Simulation summary

| Formula | Space group | System | Method | Remark | Result | lab value |
|---|---|---|---|---|---|---|
| TaAg<sub>3</sub>Al<sub>2</sub> | P6<sub>3</sub>/mmc | - | SOGGA11 | - | enthalpy of formation 0.07 eV per atom | - |
| ScTi<sub>2</sub>Cr<sub>3</sub> | P4/mmm | - | GGA-PBEsol | doubtful | atomic volume 15.0 Å3/atom | - |
| VCoGe | Pnma | - | r²SCAN | - | mean density of states in a window of roughly ±0.4 eV centred on E<sub>F</sub> 0.777 states/eV per atom | - |
| In7P2As3Sb2 | Cm | - | HSE | - | calculated min. direct gap 0.183 eV | - |
| Ba<sub>3</sub>CaAg<sub>4</sub>Se<sub>2</sub>Te<sub>2</sub>F<sub>4</sub> | I4mm | under biaxial strain of +2.4% in the (001) plane, other dimensions fixed | r²SCAN0 | - | calculated min. direct gap 2.771 eV | - |
| AuCo<sub>2</sub>InSn<sub>4</sub> | P-3m1 | - | MACE-MPA-0 (machine-learned potential) | - | polycrystalline shear modulus in the Voigt-Reuss-Hill approximation 37.04 GPa; E<sub>VRH</sub> 96.41 GPa; elastic modulus C<sub>11</sub> 129.9 GPa; elastic modulus C<sub>12</sub> 54.52 GPa; elastic modulus C<sub>13</sub> 48.83 GPa; elastic modulus C<sub>33</sub> 167.2 GPa | - |
| Mo3Co4Sn2 | P-3m1 | +3.38% shear strain between [1-100] and [0001] | HSE | - | magnetic moment per atom 0.85 μ_B/atom | - |
| α-AgGaO<sub>2</sub> | R-3m | - | r²SCAN+D3(BJ) | - | atomic volume 11.8 Å3/atom | AgGaO2 (Pna21): volume 13.59 Å³/atom (293 K, diffraction) |
| Ti<sub>3</sub>SnC | Pm-3m | - | OFR2 | - | enthalpy of formation -0.66 eV per atom | - |
| K<sub>3</sub>Ba<sub>6</sub>SbP<sub>2</sub>O<sub>3</sub> | C2/m | - | HSE | - | enthalpy of formation -1.49 eV per atom | - |
| Sr<sub>2</sub>Hg<sub>2</sub>InGa<sub>5</sub> | C2 | - | BLYP | - | atomic volume 26.3 Å3/atom | - |
| CoAu<sub>2</sub>CuSn<sub>4</sub> | P3m1 | - | GGA-PBEsol | - | atomic volume 19.7 Å3/atom | - |